{"compound": "Ag1 Al3 Ga3 Sr1", "space_group": "P4mm", "method": "optB88-vdW", "remark": "doubtful", "density of electronic states g(E) within roughly 0.2 eV on either side of the Fermi level [states/eV per atom]": 0.236}
{"compound": "Ga1 Mn4 Sn3", "space_group": "R3", "method": "DFT-PBEsol", "cell volume per atom [Å^3/atom]": 15.7}
{"compound": "Cd1 N3 Sb1 Zn1", "space_group": "Cm", "method": "rev-vdW-DF2", "remark": "doubtful: it includes the strain energy of another functional's geometry", "formation enthalpy [eV/atom]": 0.26}
{"compound": "cubic perovskite SrNbO3", "space_group": "Pm-3m", "system": "+1.6% biaxial strain in the (111) plane", "method": "CHGNet 0.3.0 (machine-learned potential)", "cell volume per atom [Å^3/atom]": 13.8, "measured": "unstrained SrNbO3 (Pnma): volume 13.07 Å³/atom (diffraction)"}
{"compound": "Mg2 O6 Sb1 Y1", "space_group": "R3", "system": "[0001], [1-100] shear strain component = +3.6%", "method": "HSEsol", "electron band mass [m_0]": 0.42}
{"compound": "O6 Sc1 Y3", "space_group": "R3", "system": "-0.8% [0001] uniaxial strain", "method": "PET-OMAD-S (machine-learned potential)", "strain energy [meV/atom]": 0.365, "σ_uniaxial (tensile > 0) [GPa]": -1.038}
{"compound": "As1 Co1 S3", "space_group": "C2/m", "method": "LAK", "remark": "doubtful: it includes the strain energy of another functional's geometry", "formation enthalpy [eV/atom]": -0.16}
{"compound": "Co2 Ni1 Pd1", "space_group": "P4/nmm", "method": "DFT (LDA)", "cell volume per atom [Å^3/atom]": 11.2}
{"compound": "Ga1 Ni2 Pt1", "space_group": "I-4m2", "system": "2.5 GPa", "method": "DFT-r2SCAN", "cell volume per atom [Å^3/atom]": 12.3}
{"compound": "Mn6O", "space_group": "P-31m", "system": "-0.75% uniaxial strain along [11-20]", "method": "DFT-r2SCAN", "density of electronic states g(E) within roughly 0.2 eV on either side of the Fermi level [states/eV per atom]": 1.037, "strain energy [meV/atom]": 0.537, "σ_uniaxial (tensile > 0) [GPa]": -2.193}
{"compound": "Co4 Cu1 Sc3", "space_group": "R-3m", "method": "DFT-r2SCAN", "density of electronic states g(E) within roughly 0.2 eV on either side of the Fermi level [states/eV per atom]": 0.695}
{"compound": "As1 C1 F5 N2 O1 Se2", "space_group": "P21/c", "method": "r²SCAN+D3(BJ)", "cell volume per atom [Å^3/atom]": 14.8}
{"compound": "In3 Mn2 Ni1", "space_group": "P4/mmm", "method": "SOGGA", "cell volume per atom [Å^3/atom]": 15.9}
{"compound": "C1 N3 Nb3 Ti1", "space_group": "R3m", "system": "biaxially strained by -1.5% in the (10-10) plane", "method": "DFT-r2SCAN", "cell volume per atom [Å^3/atom]": 10.4}
{"compound": "Lu6 O12 Te1", "space_group": "R-3", "method": "DFT-r2SCAN", "cell volume per atom [Å^3/atom]": 12.9}
{"compound": "Be1 Se1 Te1 Zn1", "space_group": "P3m1", "method": "SCAN", "electron band mass [m_0]": 0.18}
{"compound": "Br7 Cu1 Rb2", "space_group": "I4/mmm", "method": "DFT-r2SCAN", "theoretical VBM–CBM gap [eV]": 0.58}
{"compound": "Mg2MnPN4", "space_group": "Fmm2", "method": "DFT-PBEsol", "net spin moment [Bohr magnetons per atom]": 0.00}
{"compound": "Hg2 Mg2 S3 Se1", "space_group": "R3m", "method": "PET-OMAD-S (machine-learned potential)", "cell volume per atom [Å^3/atom]": 24.8}
{"compound": "Bi1 O1 S2 Sb1", "space_group": "Cmc21", "method": "DFT-PBEsol", "formation enthalpy [eV/atom]": -0.65}
{"compound": "Rh4Ir2In2BC", "space_group": "I4/mmm", "method": "DFT-PBEsol", "lowest ω_opt(Γ) (< 0 if imaginary) [1/cm]": 28.03}
{"compound": "Al1 As4 In5 Sb2", "space_group": "P3m1", "method": "DFT-r2SCAN", "lattice parameter along the a axis [Å]": 4.373, "cell length c [Å]": 21.50, "ρ [g cm⁻³]": 5.335, "avg. NN distance r_NN [Å]": 2.640}
{"compound": "N5 Pb2 W2", "space_group": "C2/m", "method": "MS-PBEl", "theoretical VBM–CBM gap [eV]": 0.00}
{"compound": "Fe1 Nb4 Ta3", "space_group": "P4/mmm", "system": "ferromagnetic (100) planes stacked antiferromagnetically", "method": "DFT-PBEsol", "remark": "doubtful: differences from other cells or methods may come from unequal k-meshes, smearings or other settings", "ρ [g cm⁻³]": 12.11, "avg. NN distance r_NN [Å]": 2.763}
{"compound": "Ag1 In9 Ni5", "space_group": "P31m", "method": "DFT-PBEsol", "stiffness matrix element C33 [GPa]": 208.9, "stiffness matrix element C44 [GPa]": 52.77, "Poisson's ratio (Hill)": 0.296, "longitudinal wave speed c_L in a polycrystal [km/s]": 4.395, "transverse elastic wave velocity in the polycrystal [km/s]": 2.368, "Debye temperature (elastic) [K]": 300.4}
{"compound": "C4H6Cl10Ge4", "space_group": "P-1", "system": "at the lattice parameters of C4H6Cl10Si4", "method": "GW (G0W0 from PBE)", "theoretical VBM–CBM gap [eV]": 6.47}
{"compound": "Cs1 I6 Mn1 Sc1", "space_group": "P312", "system": "biaxially strained by -3% in the (0001) plane", "method": "DFT-PBEsol", "lattice parameter along the a axis [Å]": 7.098, "cell length c [Å]": 9.031, "ρ [g cm⁻³]": 4.190, "avg. NN distance r_NN [Å]": 2.941, "minimum distance from Mn to its nearest neighbors [Å]": 2.834, "longest Mn bond length in the first coordination shell [Å]": 2.834}
{"compound": "H1 Hg1 O1", "space_group": "C2/m", "method": "r²SCAN+D3(BJ)", "electron band mass [m_0]": 0.26}
{"compound": "HfNb2MoC4", "space_group": "C2/m", "system": "+0.75% uniaxial strain along [001]", "method": "DFT-PBEsol", "density of electronic states g(E) within roughly 0.2 eV on either side of the Fermi level [states/eV per atom]": 0.416, "strain energy [meV/atom]": 0.790, "σ_uniaxial (tensile > 0) [GPa]": 3.104}
{"compound": "B2 Fe2 Pd1", "space_group": "P4/mbm", "method": "DFT (LDA)", "formation enthalpy [eV/atom]": -0.19}
{"compound": "Ag2 Ca2 Mn1 Ni7", "space_group": "Pm", "method": "DFT-HSE06", "net spin moment [Bohr magnetons per atom]": 0.77}
{"compound": "Ga3 In1 La4 O12", "space_group": "P-1", "method": "DFT-HSE06", "theoretical VBM–CBM gap [eV]": 5.10}